Computed values

OFR2 gives the point defect P_As (site 3 of 5) in Al4In4As5Sb3 in Cm, no. 8 (1 in 10) (remark: doubtful: it includes the strain energy of another functional's geometry) an energy of substitution of -0.02 eV. DFT-r2SCAN predicts that CuPdV2 in P4/mmm, no. 123 has a density of electronic states g(E) within roughly 0.4 eV on either side of the Fermi level of 0.949 states/eV per atom. DFT-PBEsol predicts that the neutral point defect Va_Ti in TaTi4N4 in I4/m, no. 87 (36-atom cell) has a density of electronic states g(E) within roughly 0.4 eV on either side of the Fermi level of 0.439 states/eV per atom. r2SCAN+SOC gives the (110) surface of Zr4AgZn in P4/mmm (9.2 Å film) a workfunction of 4.04 eV. DFT-r2SCAN predicts that the point defect Ni_Pt in SnPt2Sr5 in Fmmm, no. 69 (1 in 8) has a lattice parameter a of 11.61 Å, a b-axis length of 11.70 Å, a c lattice constant of 15.40 Å, an average nearest-neighbor distance at the doped site of 2.487 Å and a ΔV_atom/V_atom of 0.003 %. DFT-HSE06 gives the (110) surface of Co5Mn in P4/mmm, no. 123 (10.3 Å film) a spin polarization around the Fermi energy of -1.01 % and a highest spin moment of any atom of 4.106 μ_B. EV93 predicts that the (100) surface of ordered Zr0.5Ti0.5O2 in P-421m, no. 113 (7.1 Å film) has a computed direct band gap of 2.838 eV. When bulk Zr0.5Ti0.5O2 (alloy, Pbcn) is measured, the band gap is 3.65 eV (diffuse reflectance at room temperature). DFT-PBEsol predicts that the (100) surface of SnInCu2Pd2 in I4mm, no. 107 (3.8 Å film) has a density of electronic states g(E) within roughly 0.2 eV on either side of the Fermi level of 0.442 states/eV per atom. DFT-PBEsol gives a neutral Nb-on-Sc antisite in ScNbCo4 in F-43m (24-atom cell) a density of electronic states g(E) within roughly 0.4 eV on either side of the Fermi level of 1.353 states/eV per atom, a spin polarization around the Fermi energy of -4.97 %, a net spin magnetization integrated over the cell of 2.201 μ_B and a highest spin moment of any atom of 0.160 μ_B. SCAN predicts that the neutral point defect Va_Se (site 2 of 2) in ScSe in P63/mmc, no. 194 (32-atom cell) has a density of electronic states g(E) within roughly 0.4 eV on either side of the Fermi level of 0.509 states/eV per atom. DFT-HSE06 gives ZnRu4Ti5 in P4/mmm, no. 123 a density of electronic states g(E) within roughly 0.4 eV on either side of the Fermi level of 0.203 states/eV per atom. DFT-PBEsol predicts that the (100) surface of Cu3TiHf in P4/nmm, no. 129 (7.9 Å film) has a surface formation energy of 2.28 J m-2. DFT-PBEsol gives FeCo2Pd2Pt in Cm a volume per atom of 13.0 Å^3/atom. PBEsol+D3 predicts that Se substituting for P (site 2 of 5) in InAl4P5 in Cm (10% Se) has a computed widest gap in the density of states around EF of 1.476 eV and a computed E_gap (HOMO-LUMO) of 0.000 eV. DFT-PBEsol gives In substituting for Ge in BaNiGe in Pnma (1 in 8) an energy of substitution of 0.94 eV. DFT-r2SCAN gives the point defect Hf_Cr in C15 Cr2Ti (1 in 16) an energy of substitution of 1.49 eV. mBEEF gives the (11-20) surface of Ni3GeSi in P-6m2, no. 187 (5.7 Å film) a workfunction of 4.97 eV. DFT-HSE06 predicts that Ba3Sc2Bi4 in C2/m has a ΔEf of -0.98 eV atom⁻¹. HISS gives the (001) surface of tolovkite (IrSbS) (9.0 Å film) a computed direct band gap of 1.182 eV. HSEsol gives the (110) surface of ordered InAs0.5Sb0.5 in Pmc21, no. 26 (3.9 Å film) a computed band gap Eg of 1.86 eV. Experiment gives InAs0.5Sb0.5 (alloy, zinc blende, F-43m) a band gap of 0.11 eV (film, 5 K, magneto-infrared transmission). DFT-PBEsol predicts that BaBiAgSSe2 in Cmcm has a ΔEf of -0.93 eV atom⁻¹. DFT-r2SCAN predicts that the (100) surface of Pt2MnZr in I4/mmm, no. 139 (8.0 Å film) has a surface formation energy of 1.79 J m-2. BEEF-vdW gives a free-standing 2D crystal of Sn2ZrSe6 in R-3, no. 148 (2 layers) a CBM depth below vacuum of 5.98 eV. SG4 gives CuPtZr4 in P4/mmm, no. 123 a density of electronic states g(E) within roughly 0.4 eV on either side of the Fermi level of 0.718 states/eV per atom. DFT-PBEsol predicts that Ba2CN2Br2 in C2/m has an ε(0) of 8.2. DFT-r2SCAN predicts that FeGa in R-3m has a density of electronic states g(E) within roughly 0.4 eV on either side of the Fermi level of 0.442 states/eV per atom, a spin polarization around the Fermi energy of -58.93 % and a highest spin moment of any atom of 2.709 μ_B. rev-vdW-DF2 predicts that Mn substituting for Cu in Ag5Cu in P-3m1 (1 in 4) (remark: doubtful: it includes the strain energy of another functional's geometry) has an energy of substitution of 0.48 eV. DFT (LDA) gives the point defect Co_Si (site 3 of 4) in ordered Si0.5Ge0.5 in R3, no. 146 (1 in 24) (remark: doubtful: it includes the strain energy of another functional's geometry) an energy of substitution of 1.65 eV. DFT-PBEsol predicts that a (010) film of Ti4Fe2As3 (about 11 Å thick ({10-10} on the underlying hexagonal axes), with Zr for the outermost Ti) has a density of electronic states g(E) within roughly 0.2 eV on either side of the Fermi level of 0.868 states/eV per atom, a spin polarization around the Fermi energy of -24.91 % and a highest spin moment of any atom of 2.152 μ_B. DFT (LDA) gives the point defect Mn_V (site 1 of 4) in V2NbHfC4 in R3m, no. 160 (25% Mn) (remark: doubtful) a net spin magnetization integrated over the cell of 1.841 μ_B. DFT-PBEsol predicts that IrFeRuSi in F-43m, no. 216 (remark: without LO-TO splitting) has a maximum zone-center phonon frequency (no LO-TO splitting) of 284 cm⁻¹. r2SCAN+D4 predicts that the neutral point defect Ag_Au in sylvanite AgAuTe4 (24-atom cell, from the pure elements) (remark: doubtful: it includes the strain energy of another functional's geometry) has an E_f of 0.33 eV.